Calculated properties

Compound, Space group, System, Method, Remark, Result, experimental value
CaRu4Sn6, I-42m, "(001) surface, 9.8 Å film", r²SCAN, -, surface energy 1.47 J/m², -
Au3SbBi2(100) slab, "Cmcm, no. 63", 20.4 Å thin film, AM05, -, computed electronic band gap 0.00 eV, -
TiV2, "Fd-3m, no. 227", "neutral vacant Ti site (Va_Ti), 24-site supercell", optB88-vdW, -, average DOS within approximately ±0.4 eV of the Fermi level 1.510 states/eV per atom, -
NaRhSe2, "R3m, no. 160", "Cl replacing Se (Cl_Se) (site 1 of 2), Cl doping level: 12.5%", WC, -, computed widest DOS gap near the Fermi level EF 0.417 eV; computed electronic gap between occupied and empty levels 0.000 eV, -
CuGa2AsSe2(010) slab, "Cmc21, no. 36", 10.3 Å thin film, PBEsol+D3, doubtful: it includes the strain energy of another functional's geometry, surface energy 0.56 J/m², -
In5AlP3As3, "P1, no. 1", -, PBEsol+D3(BJ), -, computed widest DOS gap near the Fermi level EF 0.383 eV; computed electronic gap between occupied and empty levels 0.383 eV, -
rock-salt PbTe, Fm-3m, "Ta substituting for Pb, 1 in 16", AM05, "doubtful: the moment doesn't fit the electron count, so bands are partly filled on this k-mesh", total spin magnetic moment of the cell 2 Bohr magnetons; maximum local spin moment 1.554 Bohr magnetons, -
SrCaMgPAs, "Cmc21, no. 36", "neutral vacant Ca site (Va_Ca), 60-atom supercell, elemental reference states", DFT-LDA, doubtful: it includes the strain energy of another functional's geometry, ΔEf 4.53 eV, -
NbO, -, "(110) surface slab, ~10 Å thick, outermost Nb replaced by Ta", r²SCAN+rVV10, -, work function φ 3.46 eV, -
InGa5AsSb5, "P3m1, no. 156", "neutral vacant Sb site (Va_Sb) (site 5 of 5), 36-atom supercell, elemental reference states", r²SCAN, -, ΔEf 1.65 eV, -
MgZn3S4, P3m1, "neutral Zn vacancy (site 5 of 6), 48-atom cell", DD-r²SCANH, "doubtful: the moment doesn't fit the electron count, so bands are partly filled on this k-mesh", computed widest DOS gap near the Fermi level EF 3.045 eV; computed electronic gap between occupied and empty levels 0.000 eV; total spin magnetic moment of the cell 1 Bohr magnetons; maximum local spin moment 0.433 Bohr magnetons, "Zn0.75Mg0.25S (alloy, P63mc): band gap = 3.95 eV (film, 300 K, optical transmission)"
AuCu, Pmma, "Ga substituting for Au, 1 in 16", r²SCAN, -, "a 4.487 angstrom; unit-cell parameter b 2.815 angstrom; lattice parameter c 4.579 angstrom; ⟨dNN⟩ (dopant site, 12-fold coordination) 2.704 angstrom; ΔV/V (per-atom volumes) -0.506 %", -
YNi2Cu(11-20) slab, "R-3m, no. 166", 6.1 Å thin film, GGA-PBEsol, -, average DOS within approximately ±0.2 eV of the Fermi level 0.761 states/eV per atom, -
Sc2HfPd3Ge3(110) slab, "Amm2, no. 38", 5.5 Å thin film, HSE, -, average DOS within approximately ±0.2 eV of the Fermi level 0.442 states/eV per atom, -
La2Nb2O5S2, "I4/mmm, no. 139", -, HSE, -, average DOS within approximately ±0.4 eV of the Fermi level 0.318 states/eV per atom, -
CdHg2SeTe2(100) slab, "Cmc21, no. 36", 13.5 Å thin film, HSE, -, computed electronic band gap 1.41 eV, -